Sr2MgMoO6 (I4/m): theory against experiment

Lattice constant c: calculated: HSE06 7.939 Å; PBE 8.033 Å; PBEsol 7.949 Å | experiment: 7.923 Å (298 K, neutron powder diffraction)
Band gap: calculated: GW (G0W0@r2SCAN) 4.03 eV; HSEsol 3.56 eV; HSE12 4.07 eV; AM05 2.28 eV; HSE06 3.56 eV; r²SCAN 2.57 eV; r2SCAN+D3(BJ) 2.58 eV; TPSS 2.22 eV; LDA 2.10 eV; PBEsol 2.24 eV; PBE 2.22 eV; r2SCAN+U 2.63 eV; DD-r2SCANH with spin-orbit coupling 4.34 eV; revPBE 2.33 eV | experiment: 2.7 eV (powder, diffuse reflectance)
Lattice constant a: calculated: HSE06 5.552 Å; PBEsol 5.539 Å; PBE 5.611 Å | experiment: 5.571 Å (298 K, neutron powder diffraction)